{"formula": "Cs₂KNaOI₂", "sg": "#71", "case": "biaxially strained by +1.2% in the (001) plane", "xc": "PBEsol", "calculated band gap E_g [eV]": 1.57}
{"formula": "PtCu₃", "sg": "#166", "case": "fixed PtNi₃ cell", "xc": "SOGGA", "calculated band gap E_g [eV]": 0.00, "observed": "unstrained PtCu3 (disordered fcc (A1), Fm-3m): band gap = 0 eV (metallic, no gap)"}
{"formula": "Ba₂CdO₃", "sg": "#164", "xc": "WC", "calculated band gap E_g [eV]": 1.75}
{"formula": "Sn₄MgSe₂Te₃", "sg": "#160", "case": "fixed Pb₄MgSe₂Te₃ cell", "xc": "r2SCAN", "calculated band gap E_g [eV]": 0.58}
{"formula": "In2Au4PBi", "sg": "I4/mmm", "xc": "HISS", "remark": "doubtful: it relaxed to a cell whose proportions differ from the given one's by over 8%", "calculated band gap E_g [eV]": 0.00}
{"formula": "MgCd₂HgSe₄", "sg": "#121", "xc": "GLLB-SC", "calculated band gap E_g [eV]": 1.64}
{"formula": "Ra₂PdO₃", "sg": "#71", "xc": "PBEsol", "calculated band gap E_g [eV]": 0.00}
{"formula": "Rb₅AuO₂Te", "sg": "#123", "xc": "HSE06", "calculated band gap E_g [eV]": 2.32}
{"formula": "ordered In₀.₂₅Al₀.₇₅N", "sg": "#38", "case": "biaxially strained by +1.5% in the (001) plane", "xc": "HSE12", "calculated band gap E_g [eV]": 3.54}
{"formula": "Y₂HfP₃", "sg": "#139", "xc": "HISS", "calculated band gap E_g [eV]": 0.00}
{"formula": "Ba2Bi3", "sg": "Immm", "xc": "r2SCAN", "calculated band gap E_g [eV]": 0.00, "observed": "band gap = 0 eV (a metal, no gap)"}
{"formula": "AgNCO", "sg": "#11", "case": "-1.5% axial strain in the [100] direction", "xc": "MN12-L", "calculated band gap E_g [eV]": 2.89}
{"formula": "VRuCoSi₃", "sg": "#160", "case": "biaxially strained by -1% in the (0001) plane", "xc": "HSE06", "calculated band gap E_g [eV]": 0.00}
{"formula": "TaTi5C4Si2", "sg": "P3m1", "xc": "SCAN", "calculated band gap E_g [eV]": 0.00}
{"formula": "Cu₆AlGe", "sg": "#187", "xc": "LDA (VWN)", "calculated band gap E_g [eV]": 0.00}
{"formula": "Ru2O2IBr3", "sg": "P1", "xc": "HISS", "calculated band gap E_g [eV]": 0.00}
{"formula": "CdTi₂Mo", "sg": "#123", "xc": "PBEsol", "calculated band gap E_g [eV]": 0.00}
{"formula": "tetragonal BaO2", "sg": "I4/mmm", "case": "-1.5% uniaxial strain along [110]", "xc": "PBEsol", "calculated band gap E_g [eV]": 2.11}
{"formula": "Sr₂AsI", "sg": "#166", "xc": "HSE06", "calculated band gap E_g [eV]": 2.19}
{"formula": "In", "sg": "#166", "xc": "r2SCAN", "calculated band gap E_g [eV]": 0.00, "observed": "In (I4/mmm): band gap = 0 eV (a metal, no gap)"}
{"formula": "HfNbSiN", "sg": "#160", "xc": "GAM", "remark": "doubtful: it relaxed to a cell whose proportions differ from the given one's by over 8%", "calculated band gap E_g [eV]": 0.00}
{"formula": "Ga₂AlPSb₂", "sg": "#44", "xc": "HSE06", "calculated band gap E_g [eV]": 1.24}
{"formula": "Hf₂CN₄", "sg": "#164", "case": "-2% axial strain in the [0001] direction", "xc": "DD-PBE0", "calculated band gap E_g [eV]": 3.62}
{"formula": "Sn3Si6C", "sg": "Imm2", "case": "at 2 GPa", "xc": "HSE03", "calculated band gap E_g [eV]": 0.00}
{"formula": "TaNb₃W₂Mo₂", "sg": "#107", "xc": "WC", "calculated band gap E_g [eV]": 0.00}
{"formula": "Ti₄CN₂O", "sg": "#10", "xc": "HSE06", "calculated band gap E_g [eV]": 0.00}
{"formula": "Nb₂WCN₂", "sg": "#38", "case": "applied [010]–[001] shear of +4.5%", "xc": "HSE12+SOC", "calculated band gap E_g [eV]": 0.00}
{"formula": "wurtzite CdS", "sg": "#186", "case": "biaxially strained by +3% in the (0001) plane", "xc": "HSE06", "calculated band gap E_g [eV]": 2.08, "observed": "unstrained CdS (P63mc): band gap = 2.4 eV (bulk)"}
{"formula": "LuAgSn", "sg": "#186", "case": "fixed ScAgSn cell", "xc": "r2SCAN", "calculated band gap E_g [eV]": 0.00}
{"formula": "ZnV₂O₆", "sg": "#5", "case": "applied [010]–[001] shear of +5.4%", "xc": "BLYP", "calculated band gap E_g [eV]": 2.36, "observed": "unstrained ZnV2O6 (C2/m): band gap = 2.09 eV (powder, diffuse reflectance)"}
{"formula": "BeZn₄Se₄Te", "sg": "#8", "xc": "HSE06", "calculated band gap E_g [eV]": 2.26}
{"formula": "V₄N₃", "sg": "#139", "case": "fixed Nb₄N₃ cell", "xc": "HSE06", "calculated band gap E_g [eV]": 0.00}